Calculated properties

Calculations on BaSiF6 [Fm-3m] with r²SCAN yield a V/N of 19.6 Å^3/atom. Experiment gives BaSiF6 (R-3m) a volume of 13.08 Å³/atom (diffraction).

Calculations on W2ZnO4 [Fd-3m] with PET-MAD-S 1.6 (machine-learned potential) yield a V/N of 11.1 Å^3/atom.

With sX-LDA, we obtain for PbSe2 [I4/mcm] (uniaxial strain ε = -0.75% along [100]) a V/N of 25.9 Å^3/atom.

With GGA-PBEsol, we obtain for TiTaCu2 [P2/m] a V/N of 14.4 Å^3/atom.

Calculations on Ir2CoAl3 [P4/mmm] with PET-OMat-S (machine-learned potential) yield a V/N of 13.0 Å^3/atom.

With r²SCAN, we obtain for Cs3Li3Sb2 [R-3m] a V/N of 40.1 Å^3/atom.

With GGA-PBEsol, we obtain for Ca3W2N6 [I4/mmm] a V/N of 13.3 Å^3/atom.

Calculations on Li2CaMgBr5Cl [P1] with optB88-vdW yield a V/N of 25.5 Å^3/atom.

Calculations on CoSn2 [I4/mcm] with MACE-MPA-0 (machine-learned potential) yield a V/N of 18.6 Å^3/atom. In experiments on it, the volume is 18.42 Å³/atom (diffraction).

With r2SCAN+rVV10, we obtain for Ru2Pt [C2/c] a V/N of 13.9 Å^3/atom.

Calculations on Ga5AlP4As2 [P3m1] (uniaxial strain ε = +2% along [11-20]) with r²SCAN yield a V/N of 21.6 Å^3/atom.

Calculations on Ru2IrNi [Pmm2] with GGA-PBEsol yield a V/N of 12.9 Å^3/atom.

With rVV10, we obtain for PtTeClF [P-1] a V/N of 21.4 Å^3/atom.

Calculations on RbTlCuAuI4 [C2] (-1% uniaxial strain along [100]) with r2SCAN+D3(BJ) yield a V/N of 37.5 Å^3/atom.

Calculations on Na3LiSn2O6 [P1] with DFT-LDA yield a V/N of 13.6 Å^3/atom.

With DFT-LDA, we obtain for TiSn2S5Se [P3m1] a V/N of 21.0 Å^3/atom.